DFT results

Within r2SCAN, Cu2AuGaSe4 (I-42m) (-1% biaxial strain in the (100) plane) is found to have a cell volume per atom of 22 Å³/atom.

Hf<sub>2</sub>Zr<sub>4</sub>MnSn<sub>2</sub> (Amm2) was studied in PBEsol, where its cell volume per atom equals 21 Å³/atom.

Within mBEEF, calcium dihydride (CaH<sub>2</sub>) (Fm-3m) (under biaxial strain of -0.5% in the (001) plane) is found to have an energy difference ΔE with respect to the unstrained lattice of 0.145 meV atom⁻¹ and a mean in-plane stress σ<sub>∥</sub> (positive = tensile) of -0.548 GPa.

alpha-cristobalite SiO2 (P41212) was studied in non-SCC DFTB (tight binding), where its cell volume per atom equals 14 Å³/atom. In the lab, it shows a volume of 14.27 Å³/atom (296 K, diffraction).

Within HSE06+D3(BJ), C<sub>16</sub>H<sub>6</sub>Cl<sub>2</sub>N<sub>4</sub> (P2<sub>1</sub>/c) (2 GPa) is found to have a calculated bandgap of 2.1 eV.

Within revTPSS, NiZn3 (I4/mmm) (on the lattice of NiAu3) is found to have a Fermi-surface average of v<sub>F</sub> of 7.542 10⁵ m/s and a largest single-site spin moment (m<sub>max</sub>) of 0.000 μ_B.

Within PBEsol+D3(BJ), C<sub>2</sub>H<sub>2</sub>N<sub>6</sub>O<sub>4</sub> (P2<sub>1</sub>/c) (2 GPa) (remark: doubtful) is found to have an effective mass of electrons of 6.37 mₑ.

Within PBEsol, FeMo<sub>4</sub>CoAl<sub>6</sub> (Amm2) is found to have a cell volume per atom of 14 Å³/atom.

Within r2SCAN, V<sub>5</sub>Se<sub>4</sub> (I4/m) (under biaxial strain of +0.75% in the (001) plane) is found to have a cell parameter a of 9.343 angstrom, a c-axis length of 3.321 angstrom, a ρ<sub>calc</sub> of 6.537 g/cm3, a mean nearest-neighbour distance of 2.495 angstrom, a minimum first-shell coordination distance d<sub>min</sub> of V of 2.476 angstrom and a longest V bond length in the first coordination shell of 2.677 angstrom.

TaMoRuCo<sub>4</sub>Rh (Amm2) (under uniaxial strain of +3% in the [100] direction) was studied in PBEsol, where its DOS within ~0.2 eV of E<sub>F</sub> equals 0.829 states/eV per atom, its energy difference ΔE with respect to the unstrained lattice equals 15.13 meV atom⁻¹ and its uniaxial stress (tension positive) equals 12.98 GPa.

Within r2SCAN, In<sub>4</sub>GaP<sub>4</sub>As (R3m) (at the lattice parameters of In<sub>4</sub>GaP<sub>4</sub>Sb) is found to have a mean nearest-neighbour distance of 2.545 angstrom and an average of the 4 shortest interatomic distances from the As site of 2.637 angstrom.

Rb<sub>2</sub>GeBr<sub>3</sub>Cl<sub>2</sub>I (Cm) was studied in r2SCAN (remark: doubtful: it includes the strain energy of another functional's geometry), where its formation enthalpy equals -1.4 eV atom⁻¹.

Within MACE-MPA-0 (machine-learned potential), TaWMoN3 (R3) (+1.5% uniaxial strain along [0001]) is found to have an energy difference ΔE with respect to the unstrained lattice of 4.771 meV atom⁻¹ and a uniaxial stress (tension positive) of 9.866 GPa.

Within vdW-DF3-opt2, Ta2W3C2N3 (P3m1) is found to have a calculated bandgap of 0.0 eV.

Within evGW@r²SCAN, Cd4SSe2Te (Amm2) (at 8 GPa) is found to have a calculated bandgap of 1.4 eV.

Within MS-PBEl, Be3CdS4 (P-43m) is found to have a cell volume per atom of 17 Å³/atom.

Ti2Cl3Br3 (Amm2) (+1.5% biaxial strain in the (010) plane) was studied in r²SCAN+D3(BJ), where its median optical excitation energy equals 4.000 eV, its energy difference ΔE with respect to the unstrained lattice equals 1.622 meV atom⁻¹ and its mean in-plane stress σ<sub>∥</sub> (positive = tensile) equals 0.850 GPa.

VZnCd2Pb3 (C2/m) (on the lattice of VZnCd2Ga3) was studied in HSE12, where its DOS within ~0.2 eV of E<sub>F</sub> equals 0.331 states/eV per atom, its spin polarization near E<sub>F</sub> equals 27.76 % and its largest single-site spin moment (m<sub>max</sub>) equals 2.394 μ_B.

Mo7Ru (Im-3m) was studied in r2SCAN, where its DOS within ~0.2 eV of E<sub>F</sub> equals 0.973 states/eV per atom, its Hill shear modulus equals 112.7 GPa, its E<sub>VRH</sub> equals 297.7 GPa, its elastic stiffness constant C<sub>11</sub> equals 441.1 GPa, its elastic stiffness constant C<sub>12</sub> equals 193.9 GPa and its elastic stiffness constant C<sub>44</sub> equals 106.0 GPa.

Within r2SCAN, elemental antimony (Sb) (Im-3m) (2 GPa) is found to have a DOS within ~0.2 eV of E<sub>F</sub> of 0.576 states/eV per atom and a Fermi-surface average of v<sub>F</sub> of 15.16 10⁵ m/s.

Within HSE06, Cu<sub>3</sub>AgTiTe<sub>4</sub> (I222) (under biaxial strain of -0.8% in the (001) plane) is found to have a calculated bandgap of 1.5 eV.

Sr<sub>2</sub>Ni<sub>6</sub>Sn (C2/m) (under uniaxial strain of +0.5% in the [100] direction) was studied in r2SCAN, where its longest Ni bond length in the first coordination shell equals 3.051 angstrom and its average strain perpendicular to the loading direction equals -0.141 %.

Within GFN1-xTB (tight binding), B<sub>7</sub>N<sub>3</sub>P<sub>3</sub>As (Imm2) (under uniaxial strain of +1.6% in the [001] direction) is found to have an energy difference ΔE with respect to the unstrained lattice of 2.651 meV atom⁻¹ and a uniaxial stress (tension positive) of 5.684 GPa.

Within r²SCAN-L, InSc<sub>2</sub>CSn (P4/mmm) is found to have a calculated bandgap of 0.0 eV.